crystal	space group	system	functional	net spin moment [μB per atom]	measured
Co3RuY2	R-3m, No. 166	-	PBEsol+SOC	0.47	-
C4Cr2MoSi	P3m1, No. 156	-	LDA	0.47	-
CoLuOP	P4/nmm, No. 129	-0.75% biaxial strain parallel to (001)	r2SCAN+rVV10	0.12	-
CoNi3	R-3m, No. 166	+2.4% biaxial strain parallel to (0001)	r2SCAN+rVV10	1.01	unstrained CoNi3 (alloy, Fm-3m): saturation moment per atom 0.9625 μB (magnetic induction)